Simulation summary

Calculations on rhombohedral ordered Ge$_{2.5}$Si$_{0.5}$N$_4$ [R$\bar{3}$m] (+3% biaxial strain in the (0001) plane) with HSE06@PBE yield a computed E$_{gap}$ of 2.84 eV.

With CHGNet 0.3.0 (machine-learned potential), we obtain for tetragonal cadmium zinc mercury telluride (CdZnHg$_2$Te$_4$) [P$\bar{4}$2m] (+3% uniaxial strain along [001]) an elastic strain energy of 0.482 meV/atom and a σ (uniaxial, tension positive) of 0.148 GPa.

Calculations on tetragonal lanthanum manganese silicide (LaMn$_2$Si$_2$) [I4/mmm] (+3% uniaxial strain along [110]) with PBE yield an average Poisson strain of -0.757 %.

With PBE, we obtain for Ag a bulk modulus B$_0$ of 91 GPa. When it is measured, the bulk modulus is 101.2 GPa (single crystal, from literature single-crystal elastic constants).

Calculations on a nanosheet of cadmium sulfide (CdS) with WC yield an E$_{vac}$ − E$_{VBM}$ of 5.23 eV.

With PBE0, we obtain for Cu2O [Pn-3m] (+2% uniaxial strain along [110]) a computed E$_g$^dir of 2.771 eV. Experiment gives unstrained Cu2O (cuprite, Pn-3m) a band gap of 2.0 eV.

With PBE, we obtain for Cu3In2ScO6 [C2/m] a V/N of 14.0 Å^3/atom.

Calculations on tetragonal LiMnO$_4$P [I$\bar{4}$] with PW91 yield a formation enthalpy of -2.18 eV atom⁻¹.

Calculations on monoclinic Br$_3$CsI$_3$RbTi [C2] with rSCAN (remark: doubtful: it includes the strain energy of another functional's geometry) yield a formation enthalpy of -1.63 eV atom⁻¹.

Calculations on RuZrTiN3 [P3m1] with PET-OMat-S (machine-learned potential) yield a lowest ω$_{opt}$(Γ) (< 0 if imaginary) of 73.31 1/cm.

With SCAN, we obtain for antifluorite Na$_2$Te a computed E$_g$^dir of 2.643 eV.

Calculations on a nanosheet of MoSe$_3$TeW (+1.5% uniaxial strain in its plane, at right angles to a shortest lattice vector) with PBE yield a directionally averaged hole effective mass (harmonic mean) of 0.554 m_0, an elastic strain energy of 2.128 meV/atom and a uniaxial stress (tension positive) of 1.456 N/m.

With PBEsol+D3(BJ), we obtain for tetragonal potassium indium selenide (KInSe$_2$) [I$\bar{4}$2d] (+2% biaxial strain in the (001) plane) an electron band mass of 0.26 m_0.

With PBEsol, we obtain for hexagonal tantalum indium tin sulfide (Ta$_2$InSnS$_4$) [P$\bar{6}$m2] (-0.75% uniaxial strain along [0001]) a computed E$_{gap}$ of 0.00 eV.

With PET-OMat-S (machine-learned potential), we obtain for ZrNbN2 [P4/mmm] (-1.5% biaxial strain in the (001) plane) a V/N of 11.3 Å^3/atom.

Calculations on NaSnP [P63mc] (+2% biaxial strain in the (10-10) plane) with RPBE yield an electron band mass of 0.28 m_0.

With PBEsol, we obtain for tetragonal zirconium tungsten telluride (ZrWTe$_8$) [P422] (+1.2% biaxial strain in the (001) plane) a lattice strain Δd/d$_0$ of the (001) planes of -0.412 %.

Calculations on L21 Cu$_2$NiSn with r2SCAN yield a V/N of 13.5 Å^3/atom. As measured, it has a volume of 13.26 Å³/atom (diffraction).

Calculations on Rb3K3Au2O2 [P-4m2] (-2.4% uniaxial strain along [110]) with PBE yield an elastic strain energy of 1.529 meV/atom and a σ (uniaxial, tension positive) of -0.580 GPa.

Calculations on L12 Fe3Ga [Pm-3m] (+1.5% uniaxial strain along [001]) with PBEsol yield a Fermi velocity averaged over the Fermi surface of 2.773 10⁵ m/s, a maximum site-projected spin moment of 2.383 μ_B, an elastic strain energy of 0.636 meV/atom and a σ (uniaxial, tension positive) of 1.205 GPa. In the lab, unstrained Fe3Ga (Fm-3m) shows an ordered moment of 2.5 μB (for Fe).

Calculations on trigonal lithium calcium gallium arsenide (LiCaGaAs$_2$) [P3m1] (-3.6% biaxial strain in the (0001) plane) with PBE (remark: without LO-TO splitting) yield a highest-frequency Γ mode without LO–TO splitting of 406 1/cm.

Calculations on 3C-SiC [F-43m] with PBE yield a Poisson's ratio from the Hill-averaged bulk and shear moduli of 0.160, an estimated Vickers hardness (empirical correlation) of 28.23 GPa, a longitudinal wave speed c$_L$ in a polycrystal of 12.06 km/s, a transverse wave speed c$_T$ in a polycrystalline solid of 7.678 km/s and a Debye temperature (elastic) of 1148 K. Measurements on it find a Poisson's ratio of 0.17 (3C, 298 K, isotropic aggregate average from single-crystal elastic constants), a Knoop hardness of 2540 kgf/mm², or 24.91 GPa (beta, CVD, 500 g load), a longitudinal speed of sound of 11.2 km/s (cubic) and a Debye temperature of 1200 K (3C). Measurements on SiC (P63mc) find a transverse speed of sound of 7.64 km/s (ceramic, pressureless sintered Enhanced Hexoloy, residual porosity, density 3.156 g/cm3, ultrasonic).

With PBE, we obtain for orthorhombic BF$_4$Li [Cmcm] (remark: doubtful) a directionally averaged hole effective mass (harmonic mean) of 6.624 m_0.

Calculations on trigonal barium hafnium tin oxide (Ba$_3$Hf$_2$SnO$_9$) [P$\bar{3}$m1] with MACE-MPA-0 (machine-learned potential) yield a V/N of 14.8 Å^3/atom.